DFT results

compound & space group & case & method & remark & result & experimental value \\
\hline
orthorhombic Ca$_{2}$PF & #59 & - & PBEsol+D3(BJ) & - & computed direct band gap 1.074 eV & - \\
monoclinic FePt$_{2}$Ni$_{6}$ (001) & #12 & film thickness 7.2 Å & r²SCAN & - & E$_{vac}$ − E$_{F}$ 4.82 eV & - \\
orthorhombic HgS (100) & #31 & film thickness 3.8 Å & LDA & doubtful: it includes the strain energy of another functional's geometry & surface energy γ 0.16 J/m² & - \\
cubic NbW (111) & #227 & film thickness 18.5 Å & PBEsol+SOC & - & mean density of states in a window of roughly ±0.2 eV centred on E$_{F}$ 0.737 states/eV per atom & - \\
cubic CuMn$_{2}$S$_{4}$ & #227 & N substituting for S, with 6.25% nitrogen & GGA-PBEsol & - & lattice parameter a 9.460 Å; ⟨d⟩ from the doped site to its 4 NNs 1.953 Å; ΔV/V (per-atom volumes) -2.494 % & - \\
monoclinic HfVO$_{4}$ (010) & #14 & film thickness 7.7 Å & CHGNet 0.3.0 (machine-learned potential) & - & surface energy γ 0.58 J/m² & - \\
rhombohedral V$_{2}$Ru$_{3}$Ge$_{2}$ (11-20) & #160 & film thickness 10.4 Å & r2SCAN+SOC & doubtful: it includes the strain energy of another functional's geometry & surface energy γ 2.26 J/m² & - \\
orthorhombic V$_{3}$Pt$_{2}$ & #69 & - & r²SCAN & - & average volume per atom 14.0 Å3/atom & - \\
tetragonal CaWO$_{4}$ & #141 & F substituting for O, 1 out of 24 & EV93 & doubtful: differences from other cells or methods may come from unequal k-meshes, smearings or other settings & largest atomic spin magnetic moment 0.634 μ_B & - \\
γ-TaNO & - & - & LDA & - & average volume per atom 13.1 Å3/atom & volume = 13.51 Å³/atom (diffraction) \\
rhombohedral NbS$_{2}$ & #166 & - & LDA & doubtful: it includes the strain energy of another functional's geometry & formation enthalpy -1.19 eV/atom & NbS2 (phase not stated): formation enthalpy = -356 kJ/mol (298.15 K) \\
orthorhombic Ba$_{3}$In$_{2}$Ge$_{2}$ (100) & #71 & film thickness 8.9 Å & GGA-PBEsol & - & surface energy γ 0.71 J/m² & - \\
tetragonal Mg$_{3}$La$_{4}$Ag & #123 & neutral La vacancy (14-fold site), 32-atom supercell, elemental reference states & HSE06 & doubtful: it includes the strain energy of another functional's geometry & defect formation energy 1.41 eV & - \\
Pt5S3Se5Te2 & P3m1 & As substituting for S (site 3 of 3), 1 in 9 & HSE06+D3(BJ) & - & mean density of states in a window of roughly ±0.4 eV centred on E$_{F}$ 0.139 states/eV per atom & - \\
Ga2AlAsS3 & Cm & - & MACE-MPA-0 (machine-learned potential) & - & elastic Debye temperature θ$_{D}$ 292.8 K & - \\
SnWMoS$_{6}$ & - & 2D form & LDA & - & E$_{vac}$ − E$_{CBM}$ 5.68 eV & - \\
monoclinic PdAu$_{4}$In (100) & #12 & film thickness 8.7 Å & r²SCAN & - & E$_{vac}$ − E$_{F}$ 4.99 eV & - \\
Hf2CrSi2 & P4/mbm & (100) surface, 16.0 Å film & r²SCAN & doubtful: it includes the strain energy of another functional's geometry & surface energy γ 2.20 J/m² & - \\
hexagonal ScTe & #194 & Sn substituting for Sc, with 25% tin & GGA-PBEsol & - & mean density of states in a window of roughly ±0.4 eV centred on E$_{F}$ 0.640 states/eV per atom & - \\
Ti2GaC MAX phase & P63/mmc & Si substituting for Ga, 1 in 8 & r²SCAN & - & mean density of states in a window of roughly ±0.4 eV centred on E$_{F}$ 0.342 states/eV per atom & - \\
ScTaS4 & P2/m & sheet, 1 layer & HSE06+D3 & - & energy of cleavage 0.26 J/m² & - \\
2H-TaSe$_{2}$ & #194 & Zr substituting for Ta, with 4.17% zirconium & LDA & doubtful: the cells may differ in a second way, such as a distortion that only some of them made, so their differences needn't come from the stated change & mean density of states in a window of roughly ±0.4 eV centred on E$_{F}$ 0.615 states/eV per atom & - \\
orthorhombic TiTaPt$_{2}$Al$_{4}$ & #25 & - & EAM (force field) & - & average volume per atom 16.4 Å3/atom & - \\
monoclinic SnGe$_{3}$STe$_{3}$ & #6 & - & GGA-PBEsol & - & average distance between Te and its 6 nearest neighbours 2.994 Å & - \\